Q: What does r²SCAN give for Sr2LaTaO6 in R-3?
A: The shear modulus (Hill average) is 47.12 GPa, the Young's modulus (Hill average) is 126.2 GPa, the elastic constant C11 is 233.0 GPa, the elastic constant C12 is 114.2 GPa and the elastic constant C13 is 76.41 GPa.

Task: estimate the MACE-MPA-0 (machine-learned potential) result for MnFeGe in No. 59.
Answer: shear modulus (Hill average) 46.40 GPa, Young's modulus (Hill average) 124.7 GPa, Poisson's ratio (Hill average) 0.344, longitudinal speed of sound in a polycrystal 5.064 km/s, transverse speed of sound in a polycrystal 2.471 km/s and elastic Debye temperature 348.3 K

Q: What does PET-OMat-S (machine-learned potential) give for MoNi5Si6 in No. 99?
A: The shear modulus (Hill average) is 73.59 GPa, the Young's modulus (Hill average) is 194.1 GPa and the Poisson's ratio (Hill average) is 0.319.

Task: estimate the SevenNet-0 (machine-learned potential) result for Sr2ZrPbO6 in No. 14.
Answer: shear modulus (Hill average) 61.41 GPa, Young's modulus (Hill average) 158.2 GPa, Poisson's ratio (Hill average) 0.288, longitudinal speed of sound in a polycrystal 5.684 km/s, transverse speed of sound in a polycrystal 3.100 km/s and elastic Debye temperature 419.2 K

Q: What does PET-OMat-S (machine-learned potential) give for Nb2CoRu3 in Cmmm?
A: The shear modulus (Hill average) is 84.77 GPa, the Young's modulus (Hill average) is 227.0 GPa, the Poisson's ratio (Hill average) is 0.339, the longitudinal speed of sound in a polycrystal is 5.811 km/s, the transverse speed of sound in a polycrystal is 2.869 km/s and the elastic Debye temperature is 391.2 K.

Q: What does PET-OMat-S (machine-learned potential) give for YPt2Zn3 in P6/mmm?
A: The shear modulus (Hill average) is 47.10 GPa, the Young's modulus (Hill average) is 124.7 GPa, the elastic constant C11 is 171.9 GPa, the elastic constant C12 is 83.72 GPa, the elastic constant C13 is 83.03 GPa and the elastic constant C33 is 227.3 GPa.

Q: What does PET-OMat-S (machine-learned potential) give for Fe4Ir2GaSi in No. 115?
A: The shear modulus (Hill average) is 70.15 GPa, the Young's modulus (Hill average) is 186.7 GPa, the elastic constant C11 is 302.3 GPa, the elastic constant C12 is 90.31 GPa, the elastic constant C13 is 160.4 GPa and the elastic constant C33 is 229.1 GPa.

Task: estimate the PET-MAD-S 1.6 (machine-learned potential) result for Rb2CdZnF6 in No. 225.
Answer: shear modulus (Hill average) 31.66 GPa, Young's modulus (Hill average) 82.89 GPa, elastic constant C11 125.8 GPa, elastic constant C12 45.72 GPa, elastic constant C44 27.03 GPa and Poisson's ratio (Hill average) 0.309

Task: estimate the MACE-MPA-0 (machine-learned potential) result for Ba2CoCuN in No. 123.
Answer: shear modulus (Hill average) 18.81 GPa, Young's modulus (Hill average) 49.62 GPa, elastic constant C11 72.08 GPa, elastic constant C12 17.89 GPa, elastic constant C13 22.60 GPa and elastic constant C33 172.0 GPa

Task: estimate the PET-OMat-S (machine-learned potential) result for A15 triniobium germanide in No. 223.
Answer: shear modulus (Hill average) 62.75 GPa, Young's modulus (Hill average) 166.6 GPa, elastic constant C11 256.0 GPa, elastic constant C12 113.1 GPa, elastic constant C44 57.56 GPa and Poisson's ratio (Hill average) 0.327

Q: What does PET-OMat-S (machine-learned potential) give for ZrPdSi3 in No. 10?
A: The shear modulus (Hill average) is 59.42 GPa, the Young's modulus (Hill average) is 155.1 GPa, the Poisson's ratio (Hill average) is 0.305, the longitudinal speed of sound in a polycrystal is 6.140 km/s, the transverse speed of sound in a polycrystal is 3.251 km/s and the elastic Debye temperature is 423.7 K.

Q: What does r²SCAN give for Cd3AsCl3 in No. 6?
A: The shear modulus (Hill average) is 6.27 GPa, the Young's modulus (Hill average) is 16.32 GPa, the Poisson's ratio (Hill average) is 0.301, the longitudinal speed of sound in a polycrystal is 2.364 km/s and the transverse speed of sound in a polycrystal is 1.262 km/s.

Q: What does PET-OMat-S (machine-learned potential) give for TiV6Mn2 in No. 12?
A: The shear modulus (Hill average) is 54.18 GPa, the Young's modulus (Hill average) is 148.3 GPa, the Poisson's ratio (Hill average) is 0.369, the longitudinal speed of sound in a polycrystal is 6.304 km/s, the transverse speed of sound in a polycrystal is 2.875 km/s and the elastic Debye temperature is 409.9 K.

Task: estimate the MEAM (force field) result for hcp elemental lithium.
Answer: shear modulus (Hill average) 5.31 GPa, Young's modulus (Hill average) 14.12 GPa, Poisson's ratio (Hill average) 0.329, longitudinal speed of sound in a polycrystal 6.197 km/s, transverse speed of sound in a polycrystal 3.130 km/s and elastic Debye temperature 377.2 K
When it is measured, the Debye temperature is 355 K (hcp, calorimetric). When Li (Im-3m) is measured, the Poisson's ratio is 0.35 (298 K, Hill average of elastic constants measured by nanoindentation), the longitudinal speed of sound is 6030 m/s, or 6.03 km/s and the transverse speed of sound is 2.8 km/s. When Li (bcc, Im-3m) is measured, the shear modulus is 4.3 GPa and the Young's modulus is 11.7 GPa.

Q: What does MACE-MPA-0 (machine-learned potential) give for PdPtCu2O4 in No. 10?
A: The shear modulus (Hill average) is 29.21 GPa, the Young's modulus (Hill average) is 81.00 GPa, the Poisson's ratio (Hill average) is 0.387, the longitudinal speed of sound in a polycrystal is 4.209 km/s, the transverse speed of sound in a polycrystal is 1.809 km/s and the elastic Debye temperature is 270.0 K.

Q: What does PET-OMat-S (machine-learned potential) give for Nb3Cr2 in No. 123?
A: The shear modulus (Hill average) is 32.18 GPa, the Young's modulus (Hill average) is 91.43 GPa, the elastic constant C11 is 299.8 GPa, the elastic constant C12 is 143.2 GPa, the elastic constant C13 is 136.6 GPa and the elastic constant C33 is 292.5 GPa.